* As2O7Zr in P2_12_12_1: r²SCAN calculated band gap Eg 4.8 eV
* LiO3Pa in R-3m: r2SCAN+rVV10 magnetization M 0.0 μ_B/atom
* H2O6P2Zr in P-3m1: a hybrid's calculation of manganese's light (HSE06 ΔSCF on r2SCAN+U's structure, scaled to measurement) E(²E) of Mn⁴⁺ 1.74 eV
* (001) CsPbPd2 surface in P4/nmm: r2SCAN+rVV10 specific surface energy 0.1 J/m2
* Ag3RhCl6 in R-3: r²SCAN crystal density 4.62 g/cm^3, decomposition energy ΔEd (compound minus competing phases) 17 meV/atom, energy of cohesion 2.90 eV/atom
* Mg3Rh8Sn3Tl4 in P4/mmm: r²SCAN V/N 18 Å³ per atom
* FSY in R-3m: r²SCAN magnetization M 0.0 μ_B/atom
* 0.64-µm-thick Ga4As3P layer doped at 1 × 10¹⁵ cm⁻³: VASP (mBJ) breakdown voltage (BV) 27.5 V, e⁻ drift velocity at breakdown 0.531 10⁷ cm/s, field strength for a hole impact ionisation rate of 10⁴ per cm 0.407 MV/cm